Computed values

Compound & Symmetry & experimental value & Method & Bulk modulus B [GPa] \\
\hline
Na$_2$AgP & P6$_3$/mmc & - & r²SCAN & 42 \\
GdRh & Pm$\bar{3}$m & - & r²SCAN & 109 \\
SrMg(CO$_3$)$_2$ & R$\bar{3}$c & - & r²SCAN & 90 \\
Cs2GaF5 & Pnma & - & r2SCAN+rVV10 & 39 \\
C15 yttrium dialuminide & - & bulk modulus = 80 GPa & r²SCAN & 86 \\
YWB4 & Pbam & - & r2SCAN+rVV10 & 232 \\
ZrSi$_2$O$_6$ & C2/c & - & r²SCAN & 100 \\
thallium pentaphosphide & Pmc2$_1$ & - & r²SCAN & 24 \\
YWN$_2$ & Pnma & - & r2SCAN+rVV10 & 250 \\
Sr$_{32}$V$_7$MoN$_{32}$ & P1 & - & r²SCAN & 69 \\
Ni3O4 & Cmmm & - & r²SCAN & 168 \\
CaLaPt & P4/mmm & - & r²SCAN & 51 \\
Ag$_2$SnCl$_6$ & R$\bar{3}$ & - & r2SCAN+rVV10 & 20 \\
rhombohedral molybdenum diboride & - & bulk modulus = 314 GPa (powder, synchrotron XRD in diamond anvil cell to 24.1 GPa) & r²SCAN & 312 \\
InCrO$_3$ & R3c & - & r2SCAN+rVV10 & 200 \\
C$_{18}$F$_{16}$ & P$\bar{1}$ & - & r2SCAN+rVV10 & 15 \\
FeIrO$_4$ & I4$_1$md & - & r²SCAN & 223 \\
Ca$_2$GdO$_3$ & P$\bar{3}$m1 & - & r2SCAN+rVV10 & 133 \\
ZnAu2SiO4 & Pc & - & r²SCAN & 91 \\
Cs$_2$Co$_3$S$_4$ & Ibam & - & r²SCAN & 34 \\
Ti$_4$MoC$_5$ & I4/m & - & r²SCAN & 285 \\
Lu$_7$Y$_8$ScO$_{16}$(O$_2$)$_8$ & Cm & - & r²SCAN & 166 \\
PrCo2Ge2 & I4/mmm & - & r²SCAN & 111 \\
SrMg14FeSi8O32 & P-1 & - & r2SCAN+U & 128 \\
Ni7Rh3 & C2/m & - & r²SCAN & 225 \\
HoRhZn & Pnma & - & r²SCAN & 114 \\
Ta$_2$Fe$_3$Ge & P6$_3$/mmc & - & r²SCAN & 191 \\
marcasite-type ruthenium ditelluride & Pnnm & - & r²SCAN & 115 \\
CoCu$_3$Al$_4$ & Im$\bar{3}$m & - & r²SCAN & 153 \\
HfZn$_2$Al & P4/mmm & - & r²SCAN & 115 \\
Ti$_2$V$_4$O$_9$ & C2/c & - & r2SCAN+U+rVV10 & 205 \\
LiCu$_2$ & Fd$\bar{3}$m & - & r²SCAN & 85 \\